| crystal | space group | case | functional | remark | result | experiment |
|---|---|---|---|---|---|---|
| AlN | F-43m | -2% uniaxial strain along [001] | DFT-PBE | - | lowest optical phonon at the zone centre (negative if imaginary) 633.5 cm⁻¹; mean electronic relative permittivity 4.610; long-wavelength refractive index (mean over directions) 2.147; birefringence (extraordinary less ordinary index) 0.006 | unstrained AlN (wurtzite, P63mc): refractive index 2.2 (300 K); unstrained AlN (zinc blende, F-43m): electronic permittivity 4.2 |
| GaAlBAs3 | P3m1, No. 156 | +1.6% isotropic strain within the (0001) plane | DFT-r2SCAN | - | lowest optical phonon at the zone centre (negative if imaginary) 65.43 cm⁻¹ | - |
| ordered Al0.5In0.5Sb | P-4m2, No. 115 | +1.5% [001] uniaxial strain, lateral dimensions fixed | DFT (LDA) | - | lowest optical phonon at the zone centre (negative if imaginary) 50.00 cm⁻¹ | - |
| Ta3W2Pt5 | P4/mmm, No. 123 | -1.5% isotropic strain within the (001) plane | DFT-PBEsol | - | volume 15.3 Å³ per atom | - |
| KNO3 phase IV | Pnma | - | HSE06@PBE | - | computed band gap 4.98 eV | - |
| Cd3In | Immm, No. 71 | uniaxially strained by +0.8% along [100] | PET-MAD-S 1.6 (machine-learned potential) | - | energy relative to the unstrained cell 0.353 meV/atom; uniaxial stress, positive in tension 0.581 GPa | - |
| Hf2SiNb2N5 | Immm | - | DFT-PBE | - | volume 10.7 Å³ per atom | - |
| tin(IV) oxide | P3221, No. 154 | - | r2SCAN0 | - | computed smallest direct gap 4.369 eV | SnO2 (P42/mnm): band gap 3.6 eV (n-type) |
| Ni2ZnGe | Fm-3m, No. 225 | P = 6 GPa | DFT-r2SCAN | without LO-TO splitting | highest zone-center phonon frequency 235 cm⁻¹ | - |
| CsAgO | I4/mmm, No. 139 | initial space group I4/mmm | DFT (LDA) | - | volume 25.2 Å³ per atom | volume 26.96 Å³/atom (diffraction) |
| W2MoS6 | P3m1, No. 156 | +3% biaxial (0001) strain at constant perpendicular cell length | rVV10 | - | lowest optical phonon at the zone centre (negative if imaginary) 18.56 cm⁻¹ | - |
| BST 50/50 | P4mm, No. 99 | +2.4% [100] uniaxial strain, lateral dimensions fixed | PET-OMAD-S (machine-learned potential) | - | lowest optical phonon at the zone centre (negative if imaginary) -209.3 cm⁻¹ | - |
| Rh3Si2 | P-3m1, No. 164 | -1% isotropic strain within the (0001) plane | MACE-MPA-0 (machine-learned potential) | - | energy relative to the unstrained cell 2.460 meV/atom; mean in-plane stress, positive in tension -2.784 GPa | - |
| ordered Hf0.5Zr0.5O2 | P-4m2, No. 115 | +1.2% isotropic strain within the (100) plane | PET-MAD-S 1.6 (machine-learned potential) | - | energy relative to the unstrained cell 2.975 meV/atom; mean in-plane stress, positive in tension 3.419 GPa | - |
| Ir11Ni | P-6m2 | - | DFT-PBE | - | density 21.00 g/cm³; mean distance to the nearest neighbour 2.699 Å; lattice constant a 2.737 Å; lattice constant c 26.48 Å; mean distance from the Ir site to its 12 nearest neighbours 2.731 Å | - |
| W2MoGeSi5 | Cm, No. 8 | - | DFT-r2SCAN | - | lattice constant a 12.06 Å; lattice constant b 4.569 Å; lattice constant c 4.549 Å; density 9.121 g/cm³; mean distance to the nearest neighbour 2.589 Å; β of the conventional cell 100.6 ° | - |
| Zn2SeTe | P3m1 | -2.4% uniaxial strain along [0001] | PBE+D3(BJ) | - | hole mass (harmonic mean over directions) 0.281 m_e | - |
| VFeI6 | - | sheet | RPBE | - | net magnetic moment 0.38 μB per atom | - |
| Nb2CN | Imm2 | +3% biaxial strain in the (010) plane | DFT-r2SCAN | - | computed band gap 0.00 eV | - |
| barium titanium oxide | Amm2, No. 38 | -2.4% biaxial (001) strain at constant perpendicular cell length | DFT-PBEsol | without LO-TO splitting | highest zone-center phonon frequency 529 cm⁻¹ | unstrained BaTiO3 (Amm2): highest zone-centre phonon 532 cm⁻¹ (Raman scattering) |
| PbAl2HfO6 | P4/mmm, No. 123 | - | DFT-PBEsol | - | density 8.833 g/cm³; mean distance to the nearest neighbour 1.979 Å; lattice constant a 3.681 Å; lattice constant c 7.434 Å; mean distance from the Pb site to its 12 nearest neighbours 2.748 Å | - |
| PtGe | P63mc | - | DFT-PBEsol | - | lowest optical phonon at the zone centre (negative if imaginary) 42.52 cm⁻¹ | - |
| Al2Bi2Te3 | R-3m | - | PBE+D3(BJ) | - | density of states within about 0.2 eV of the Fermi level 0.274 states/eV per atom | - |
| ScZn2Ge2 | I4/mmm, No. 139 | - | DFT-PBEsol | - | density of states within about 0.2 eV of the Fermi level 0.327 states/eV per atom | - |